Computed values

Calculations on tetragonal YC2 with HSE06 yield a V/N of 14 Å³ per atom. In experiments on it, the volume is 13.95 Å³/atom (diffraction). With r2SCAN, we obtain for Zr3NbSi4 in Pm a V/N of 17 Å³ per atom. Calculations on AuCuGa4 in P4/mmm with vdW-DF-cx (remark: doubtful: it includes the strain energy of another functional's geometry) yield a formation energy per atom of -0.2 eV per atom. Calculations on Sn2LaKO6 in Imm2 with PBEsol yield a reciprocal of the direction-averaged inverse hole effective mass of 1.651 m₀.